Computed values

Formula  Symmetry  Case  Method  Remark  Result  experiment
CsPdO6I  P312, No. 149  -  r2SCAN+D3(BJ)-ATM  -  calculated Eg^dir 2.046 eV  -
SrMgSe2(11-20) surface  R-3m, No. 166  10.3-Å-thick slab  DFT-PBEsol  -  calculated Eg^dir 1.454 eV  -
AgCuAl2S4(100) surface  I-42m, No. 121  10.6-Å-thick slab  DFT-PBEsol  -  calculated Eg^dir 0.852 eV  -
BaHfWN4  P2_1/m, No. 11  -  mTASK  -  calculated Eg^dir 3.052 eV  -
KLiO(001) surface  Cmce, No. 64  9.6-Å-thick slab  HSEsol  -  calculated Eg^dir 3.224 eV  -
In3Al2P3Sb2  Cm  -  HSEsol  -  calculated Eg^dir 1.126 eV; hole effective mass (harmonic mean over directions) 0.288 mₑ  -
SbBO3  P-1, No. 2  two-dimensional structure, 4L  rVV10  -  calculated Eg^dir 3.416 eV  -
InSb3Se6  P21/m  (010) surface, 4.1 Å film  HSEsol  -  calculated Eg^dir 2.043 eV  -
K2MgGeS4  C2  (100) surface, 10.6 Å film  hybrid DFT (HSE06)  -  calculated Eg^dir 3.508 eV  -
Zn2SiF8(010) surface  C2/m, No. 12  9.7-Å-thick slab  HISS  -  calculated Eg^dir 7.281 eV  -
ZnSe  Pmmn  (100) surface, 8.0 Å film  DFT (r2SCAN)  -  calculated Eg^dir 2.414 eV  bulk ZnSe (F-43m): band gap 2.82 eV
AgZnGaS3(010) surface  Cm, No. 8  9.5-Å-thick slab  HISS  -  calculated Eg^dir 3.413 eV  -
silver monochloride(11-20) surface  R3m, No. 160  8.4-Å-thick slab  hybrid DFT (HSE06)  -  calculated Eg^dir 3.015 eV  bulk AgCl (Fm-3m): smallest direct gap 5.1 eV (roughly, at an unstated temperature, from the absorption edge)
magnesium titanium trioxide(100) surface  P-1, No. 2  15.1-Å-thick slab  hybrid DFT (HSE06)  -  calculated Eg^dir 5.252 eV  bulk MgTiO3 (R-3): band gap 3.7 eV (298 K)
PbZnTe2  P3m1, No. 156  two-dimensional structure, layer number N = 1  TASK  -  calculated Eg^dir 2.333 eV  -
ZnIn2Se4  P3m1  sheet, 1 layer  HSE06+D3(BJ)  doubtful: the run may have ended in a false, metastable or unconverged electronic or spin state  calculated Eg^dir 0.239 eV  bulk ZnIn2Se4 (alloy, I-42m): smallest direct gap 1.82 eV